Calculated properties

| Crystal | Space group | System | Method | Remark | Result | measured |
|---|---|---|---|---|---|---|
| NaCaBO3 | C2/c | - | LAK | doubtful | hole eff. mass (directional harmonic avg.) 1.916 m0 | - |
| ZrTi3VN5 | I4mm | - | HSE | - | net magnetic moment μ 0.1 μB/atom | - |
| 1T-titanium(IV) sulfide | - | - | r2SCAN+rVV10 | - | volume per atom 19 A^3/atom | volume 19.14 Å³/atom (diffraction) |
| GaAl3N4 | Cm | +2.4% biaxial strain in the (001) plane | GGA-PBEsol | - | distance from aluminum to the furthest atom in its first coordination sphere 1.933 Å; strain component in the direction normal to (001) -1.735 % | - |
| B2 MgAg | Pm-3m | - | r²SCAN | - | volume per atom 18 A^3/atom | volume 16.85 Å³/atom (diffraction) |
| HgZnS2 | P3m1 | - | PET-OMat-S (machine-learned potential) | - | C44 22.30 GPa; polycrystalline Poisson's ratio ν (Hill average) 0.321; longitudinal acoustic velocity (polycrystalline average) 3.902 km s⁻¹; polycrystalline shear wave velocity 2.003 km s⁻¹; Debye temperature (elastic) 233.5 K | - |
| NbTi2O6 | C222 | - | MACE-MPA-0 (machine-learned potential) | - | G_Hill 11.00 GPa; VRH Young's modulus 31.30 GPa; polycrystalline Poisson's ratio ν (Hill average) 0.422; longitudinal acoustic velocity (polycrystalline average) 5.821 km s⁻¹; polycrystalline shear wave velocity 2.132 km s⁻¹; Debye temperature (elastic) 258.4 K | - |
| magnesium phosphide | Pn-3m | - | HSE06@PBE | - | calculated direct band gap 1.916 eV | Mg3P2 (Ia-3): band gap 1.6 eV (approximate value) |
| Ta2Nb2AsBi3 | C2 | +2% biaxial strain in the (001) plane, other dimensions held | DFT-LDA | - | average nearest-neighbour interatomic distance 2.734 Å; minimum first-shell distance around Bi 2.796 Å; distance from bismuth to the furthest atom in its first coordination sphere 2.956 Å | - |
| WSSe | P-3m1 | - | r2SCAN+rVV10 | - | volume per atom 19 A^3/atom | - |
| silver copper sulfide | Cmcm | -3.6% biaxial strain in the (010) plane | PET-OMAD-S+D3(BJ) (machine-learned potential) | doubtful: it relaxed to a cell whose proportions differ from the given one's by over 8% | volume per atom 15 A^3/atom | unstrained AgCuS (Cmcm): volume 18.00 Å³/atom (diffraction) |
| AlGaMgO4 | R3m | - | GGA-PBE | - | hole eff. mass (directional harmonic avg.) 0.974 m0 | - |
| CdHgZn2S4 | P3m1 | -1% biaxial strain in the (0001) plane | GGA-PBE | doubtful | static dielectric constant 12 | - |
| carbon | R-3m | -1% uniaxial strain along [11-20] | DFT-LDA | without LO-TO splitting | ω_max(Γ) 1671 1/cm | unstrained C (diamond, Fd-3m): highest zone-centre phonon 1332 cm⁻¹ (single crystal, T2g, Raman) |
| TiVO4 | Cm | +3% uniaxial strain along [010], other dimensions held | GGA-PBE | - | calculated electronic band gap 0.2 eV | - |
| Hg2SeTe | R3m | - | Stillinger-Weber (force field) | - | volume per atom 31 A^3/atom | - |